DFT results

crystal, space group, case, functional, remark, result, measured
AlO2Rb, "Fd-3m, No. 227", (111) in-plane biaxial strain of -1.6%, PET-OMAD-S (machine-learned potential), -, "energy relative to the unstrained cell 5.755 meV/atom; mean in-plane stress, positive in tension -3.579 GPa", -
ordered Hf0.5Zr0.5SSe, -, sheet, revPBE, -, electron affinity 5.15 eV, -
CdGeI6, -, "sheet, +1.6% in-plane biaxial strain", PBE, -, electron affinity 5.66 eV, -
Ni3PdSi4, "Pm, No. 6", -, GFN1-xTB (tight binding), doubtful: it relaxed to a cell whose proportions differ from the given one's by over 8%, bulk modulus 102 GPa, -
antifluorite Li2Te, Fm-3m, -, PBE, -, lattice constant a 6.515 Å; density 3.398 g/cm³; mean distance to the nearest neighbour 2.821 Å, "a = 6.517 Å, density 3.39 g/cm³ (fluorite, X-ray)"
Cd5MgS3Se3, "Pm, No. 6", -, PBEsol, -, lattice constant a 7.257 Å; lattice constant b 4.200 Å; lattice constant c 10.27 Å; density 4.877 g/cm³; mean distance to the nearest neighbour 2.528 Å; β of the conventional cell 90.12 °, -
Cd2Cl6Zn, -, sheet, r²SCAN+D3(BJ), -, ionization potential 8.12 eV, -
TaSnSe4, -, sheet, rev-vdW-DF2, -, density of states within about 0.2 eV of the Fermi level 0.444 states/eV per atom, -
BiF6Zn, "R-3, No. 148", [0001] axis strained uniaxially by +2.4%, PBEsol, -, volume 16.1 Å³/atom, -
ScAlO3, R32, +0.5% uniaxial strain along [0001], rigid-ion Morse (force field), -, volume 10.1 Å³/atom, "unstrained ScAlO3 (Pnma): volume 9.30 Å³/atom (293 K, diffraction)"
O3SiZn, "R32, No. 155", [0001] axis strained uniaxially by +1.2%, PBE, -, "energy relative to the unstrained cell 1.376 meV/atom; uniaxial stress, positive in tension 4.353 GPa", -
HfMoO4, Pc, -, PBEsol, -, density 8.711 g/cm³; mean distance to the nearest neighbour 2.032 Å; lattice constant a 4.992 Å; lattice constant b 5.042 Å; lattice constant c 5.236 Å; β of the conventional cell 101.8 °, -
CO6Si2, "C222, No. 21", external pressure of 2.5 GPa, AM05, -, computed band gap 6.18 eV, -
AgBr6Rb2Sc, "Fm-3m, No. 225", (111) in-plane biaxial strain of +3%, HSE06, -, computed smallest direct gap 4.252 eV, -
ordered Mg0.5Zn0.5O, "R-3m, No. 166", -, PBE+D3, -, volume 9.7 Å³/atom, -
GeIrPtSi, "Pm, No. 6", -, PET-OMAD-S (machine-learned potential), without LO-TO splitting, highest zone-center phonon 399 cm-1, -
CdSeSnTe, "Cm, No. 8", -, SevenNet-0 (machine-learned potential), -, formation energy -0.40 eV/atom, -
AsLa2O2, "I4/mmm, No. 139", -, MACE-MPA-0 (machine-learned potential), -, volume 20.6 Å³/atom, -
ordered W0.25Mo0.75, "Cmmm, No. 65", [010] axis strained uniaxially by -3%, PBEsol, -, volume 15.3 Å³/atom, -
O2Sn, "P3_221, No. 154", -, PBE, -, shear modulus (Hill average) 4.83 GPa; Young's modulus (Hill average) 13.21 GPa; elastic constant C11 20.26 GPa; elastic constant C12 14.13 GPa; elastic constant C13 10.50 GPa, "O2Sn (P42/mnm): shear modulus 101 GPa (single crystal, Voigt-Reuss-Hill average of ultrasonic elastic constants), Young's modulus 263 GPa (298 K)"
Co3Ga2Mn3N2, "Pmmm, No. 47", -, PBEsol, -, magnetic moment 0.20 μB/atom, -
Al2CuNi, "P4/mmm, No. 123", "biaxially strained by +4.5% in the (001) plane, cell otherwise fixed", PBE, -, mean distance to the nearest neighbour 2.600 Å; shortest distance from Al to its first shell of neighbours 2.579 Å; longest distance from Al to its first shell of neighbours 3.108 Å, -
In, "P6/mmm, No. 191", -, PET-MAD-S 1.6 (machine-learned potential), -, bulk modulus 38 GPa, In (I4/mmm): bulk modulus 41.1 GPa (300 K)
BrISr, "P3m1, No. 156", -, LDA, -, volume 37.7 Å³/atom, -
laurite (RuS2), -, -, PET-OMAD-S+D3(BJ) (machine-learned potential), -, volume 14.1 Å³/atom, volume 14.72 Å³/atom (diffraction)
BaCs2S4Zr, "P-3m1, No. 164", external pressure of 0.5 GPa, PBE, -, volume 30.8 Å³/atom, -
HfO8SiSn2, "Cmm2, No. 35", [010] axis strained uniaxially by -1.5%, HSE06@PBE, -, computed smallest direct gap 3.856 eV, -
Ti2GeO, Cmmm, -, RPBE, doubtful: it includes the strain energy of another functional's geometry, formation energy -1.10 eV/atom, -
SZn, "P6_3mc, No. 186", "under a pressure of 12 GPa, initially wurtzite-type", Stillinger-Weber (force field), -, volume 18.2 Å³/atom, SZn (P63mc) at ambient pressure: volume 19.81 Å³/atom (diffraction)
LaScB2O6, R-3, +0.75% uniaxial strain along [11-20], MACE-MPA-0 (machine-learned potential), -, "energy relative to the unstrained cell 0.303 meV/atom; uniaxial stress, positive in tension 1.092 GPa", -
K2O, Fm-3m, -, PBEsol0, -, computed band gap 4.17 eV, -
NaCl-type SSn, -, -, PBEsol, doubtful; without LO-TO splitting, highest zone-center phonon 37 cm-1, -